According to PBEsol+D3, Ga2Al3Sb5 (Cm) (-3% biaxial strain in the (001) plane) has a theoretical VBM–CBM gap of 0.60 eV.
At the DFT-PBEsol level, InGaSb2 (P3m1) shows an enthalpy of formation of -0.07 eV per atom.
At the DFT-PBEsol level, a 2D form of NbWSe3S (both in-plane lattice constants changed by +0.8%) shows an average DOS within approximately ±0.2 eV of the Fermi level of 0.616 states/eV per atom, an E(ε) − E(0) of 1.362 meV atom⁻¹ and an average in-plane stress σ2D (+ tensile, − compressive) of 1.054 N/m.
According to PBE+D3(BJ), PbHgSeTe (P63mc) (+0.8% biaxial strain in the (0001) plane) has an average volume per atom of 35.5 Å3/atom.
At the SevenNet-0 (machine-learned potential) level, B1 VC (at the lattice parameters of VN) shows an elastic stiffness constant C11 of 449.1 GPa, an elastic stiffness constant C12 of 242.9 GPa and an elastic stiffness constant C44 of -24.20 GPa.
At the PET-MAD-S 1.6 (machine-learned potential) level, Ga4Al2N3As3 (P3m1) ((0001)-plane biaxial strain: -3%) shows an E(ε) − E(0) of 16.70 meV atom⁻¹ and a mean in-plane normal stress in the tension-positive convention of -5.634 GPa.
At the DFT-PBE level, ordered SnS1.25Se0.75 (Cm) (remark: doubtful) shows a reciprocal of the direction-averaged inverse hole effective mass of 0.766 m₀.
At the SevenNet-l3i5 (machine-learned potential) level, Ni8GeSi7 (R3) shows a lowest q = 0 optical phonon frequency ν_opt (minus sign if imaginary) of 82.02 cm^-1.
According to WC, Li4Co3OF8 (Cm) (under biaxial strain of +2% in the (100) plane, other dimensions fixed) has a theoretical VBM–CBM gap of 0.22 eV.
According to PBE+D3(BJ), Zr2N2ClBr (Pmm2) ((001)-plane biaxial strain: -0.8%) has a lowest q = 0 optical phonon frequency ν_opt (minus sign if imaginary) of 54.14 cm^-1 and a relative permittivity εr (electronic contribution, averaged over directions) of 5.595.
According to revTPSS, WSe3 (P4/ncc) has an electron effective mass of 0.39 m₀.
According to PET-MAD-S 1.6 (machine-learned potential), IrAl3 (Pm-3m) has a bulk modulus of 146 GPa.
At the Stillinger-Weber (force field) level, ordered ZnSe0.5Te0.5 (R3m) (ε_[0001] = +2%, uniaxial) shows an E(ε) − E(0) of 2.986 meV atom⁻¹ and an axial stress under uniaxial loading (tensile positive) of 1.869 GPa.
According to AM05, ZrTi2N3 (Immm) has an average DOS within approximately ±0.2 eV of the Fermi level of 0.416 states/eV per atom.
At the MACE-MPA-0 (machine-learned potential) level, MnAu2 (I4/mmm) (-3% biaxial strain in the (001) plane) shows an E(ε) − E(0) of 11.40 meV atom⁻¹ and a mean in-plane normal stress in the tension-positive convention of -3.240 GPa.
According to DFT (LDA), W2MoSi6 (C222) (at 10 GPa) has an average volume per atom of 12.6 Å3/atom.
According to PBE0, Al6P4SbAs (Cm) has a theoretical VBM–CBM gap of 2.51 eV.
According to mBJ, wurtzite AlN (P6_3mc) (ε_[0001] = +2%, uniaxial) has an electron effective mass of 0.33 m₀.
At the DFT-PBE level, VNb2MoSi8 (P4/mmm) (remark: doubtful: it includes the strain energy of another functional's geometry) shows an enthalpy of formation of -0.42 eV per atom.
At the DFT-PBE level, TaWC2 (R-3m) (ε_[1-100] = -0.8%, uniaxial) shows a theoretical VBM–CBM gap of 0.00 eV.
According to RPBE, Ga5AlN6 (Cm) has an enthalpy of formation of -0.61 eV per atom.
At the DFT-PBE level, LiFeC2O6 (R32) (ε_[0001] = +0.75%, uniaxial) shows a largest on-site spin moment of 4.023 μB, an E(ε) − E(0) of 0.079 meV atom⁻¹ and an axial stress under uniaxial loading (tensile positive) of 0.823 GPa.
In experiments on Te (P3121), the band gap is 0.33 eV. At the r²SCAN+D3(BJ) level, trigonal Te (P3121) shows a theoretical VBM–CBM gap of 0.30 eV.
According to GFN1-xTB (tight binding), WTiSSe3 (P3m1) has an average volume per atom of 18.2 Å3/atom.
At the DFT-PBEsol level, TiTaCo2Si2 (P2_1/m) (remark: doubtful: it includes the strain energy of another functional's geometry) shows an enthalpy of formation of -0.83 eV per atom.
At the PET-OMAD-S (machine-learned potential) level, cubic Ti2C shows an enthalpy of formation of -0.72 eV per atom.
At the DFT-PBEsol level, ordered Ga0.5Al0.5Sb (Pmn2_1) shows a theoretical VBM–CBM gap of 0.66 eV.
At the revPBE level, Zn4SSe2Te (P3m1) (+1.6% biaxial strain in the (0001) plane) shows a theoretical smallest direct gap of 0.535 eV.
At the rev-vdW-DF2 level, MoReSe3Te (P3m1) (at 6 GPa) shows an average volume per atom of 19.6 Å3/atom.
According to SevenNet-0 (machine-learned potential), VZn3 (Pm-3m) ((001)-plane biaxial strain: -3%) (remark: without LO-TO splitting) has an ω_max(Γ) of 228 cm^-1.
According to DFT-r2SCAN, HgZn5Te6 (Cm) has an average volume per atom of 29.6 Å3/atom.
At the DFT (LDA) level, Mg3PH3 (Pm-3m) shows a lowest q = 0 optical phonon frequency ν_opt (minus sign if imaginary) of -232.3 cm^-1.